First-principles data

Crystal	Symmetry	Case	Functional	Remark	Result	measured
Hg2AsF	P-6m2, No. 187	-	PBE+D3(BJ)	-	calculated VBM–CBM gap 0.0 eV	-
MgNi2O4	Fd-3m	-	MACE-MPA-0 (machine-learned potential)	-	lowest zone-centre optic mode frequency (negative when imaginary) -113.9 cm⁻¹	-
tetragonal strontium carbide	-	-	optB88-vdW	-	elastic constant C11 89.76 GPa; elastic constant C12 29.80 GPa; elastic constant C13 14.42 GPa; elastic constant C33 196.5 GPa; elastic constant C44 -0.40 GPa	-
InB4Sb5	R3m, No. 160	-	PET-OMat-S (machine-learned potential)	doubtful: it includes the strain energy of another functional's geometry	E_f 0.4 eV per atom	-
AgCuCl2	P3m1	+2.4% biaxial strain in the (0001) plane	HSE06	-	calculated min. direct gap 2.094 eV	-
Pb3ZrNb2O9	Cmmm	+2.4% biaxial strain in the (001) plane	AM05	-	average DOS within approximately ±0.4 eV of the Fermi level 0.326 states/eV per atom	-
SnGe2C	R3m, No. 160	-	PBEsol	-	length of lattice vector a 3.772 Å; lattice parameter c 18.78 Å; crystal density 5.941 g/cc; mean nearest-neighbour distance 2.166 Å	-
Au2Ga2S3Te	-	2D form	PBE	-	average DOS within approximately ±0.2 eV of the Fermi level 0.218 states/eV per atom	-
TiNb2MoCo8	P-4m2, No. 115	(100) biaxial strain, ε = +1%	r2SCAN	doubtful	average DOS within approximately ±0.4 eV of the Fermi level 1.090 states/eV per atom; near-EF spin polarization -19.77 %; maximum local spin moment 1.798 μ_B	-
Al8P3As5	Pm, No. 6	ε_[001] = -3.6%, uniaxial	PBEsol	-	mean atomic volume 22 Å³/atom	-
Cs2MoLiF6	Fm-3m	-	PBE	doubtful: the cell is unstable against strain in DFT	elastic constant C11 29.83 GPa; elastic constant C12 36.76 GPa; elastic constant C44 25.39 GPa	-
CoPdSi2	P21, No. 4	-	PBE	-	average DOS within approximately ±0.2 eV of the Fermi level 0.419 states/eV per atom	-
tetragonal perovskite BTO	-	ε_[100] = +1%, uniaxial	GLLB-SC	-	electron band mass 0.83 m0	BaTiO3 (P4mm): electron mass 6.5 m_e (n-type)
1T-tin diselenide	-	(0001) biaxial strain, ε = -1.5%	PBEsol0	-	calculated VBM–CBM gap 1.6 eV	unstrained SnSe2 (P-3m1): band gap 1.31 eV (indirect absorption edge at 5-300 K)
PbSi4C5	I-4, No. 82	-	PET-MAD-S 1.6 (machine-learned potential)	-	mean atomic volume 12 Å³/atom	-
Ni2GeSi	Pmm2, No. 25	ε_[100] = +1.6%, uniaxial	PBE	-	average DOS within approximately ±0.2 eV of the Fermi level 0.321 states/eV per atom; ⟨vF⟩ 5.693 10⁵ m/s; energy difference ΔE with respect to the unstrained lattice 0.409 meV/atom; uniaxial stress σ (positive in tension) 0.770 GPa	-
CuAlCr4S8	F-43m	-	vdW-DF-cx	-	magnetic moment 0.9 μB per atom	-
cubic cesium hexafluoroaluminate	-	ε_[111] = -1%, uniaxial	RPBE	-	energy difference ΔE with respect to the unstrained lattice 0.049 meV/atom; uniaxial stress σ (positive in tension) -0.094 GPa	-
Ca2ScNbO6	P4/mmm	-	MACE-MPA-0 (machine-learned potential)	-	mean atomic volume 13 Å³/atom	-
ZnCd2F2Br4	Immm, No. 71	-	PBEsol	-	mean atomic volume 27 Å³/atom	-
Mn2BiCl	P-6m2, No. 187	-	PBE	-	E_f 0.1 eV per atom	-
Fe2Co	R32, No. 155	(0001) biaxial strain, ε = -2.25%	PBEsol	doubtful	energy difference ΔE with respect to the unstrained lattice 23.08 meV/atom	-
zirconium disulfide	P21/c, No. 14	(010) biaxial strain, ε = +0.8%	PBEsol	-	calculated min. direct gap 0.882 eV	-
TiMo4	Fmmm, No. 69	-	LAK	-	average DOS within approximately ±0.2 eV of the Fermi level 0.753 states/eV per atom	-
Na2Hg	I4/mcm	-	r2SCAN	-	average DOS within approximately ±0.2 eV of the Fermi level 0.412 states/eV per atom	-
Pt2NiCd	C2/m, No. 12	-	revTPSS	-	average DOS within approximately ±0.2 eV of the Fermi level 1.013 states/eV per atom; ⟨vF⟩ 3.253 10⁵ m/s	-
Sr2HfSnO6	P4/m, No. 83	(001) biaxial strain, ε = +2%	PBEsol	-	mean atomic volume 14 Å³/atom	-
BaTaSbO6	F-43m, No. 216	-	MACE-MPA-0+D3(BJ) (machine-learned potential)	-	E_f -2.5 eV per atom	-
dicobalt boride	I4/mcm, No. 140	-	PBE	-	crystal density 8.183 g/cc; mean nearest-neighbour distance 2.127 Å; length of lattice vector a 4.950 Å; lattice parameter c 4.264 Å; mean bond length between the Co site and its 15 nearest neighbours 2.463 Å	density 8100 kg/m³, a = 5.016, c = 4.22 Å (CuAl2 type, X-ray powder diffraction)
In4GaAlN6	Cm, No. 8	-	PET-MAD-S 1.6 (machine-learned potential)	-	mean atomic volume 14 Å³/atom	-
Mo3ReS5Se3	P3m1, No. 156	(0001) biaxial strain, ε = -1.6%	LDA	-	average DOS within approximately ±0.4 eV of the Fermi level 0.253 states/eV per atom	-
BaAl2ZrO6	P21/m, No. 11	in the unit cell of BaAl2TiO6	PBEsol	-	hole effective mass mh* harmonically averaged over directions 1.409 m0	-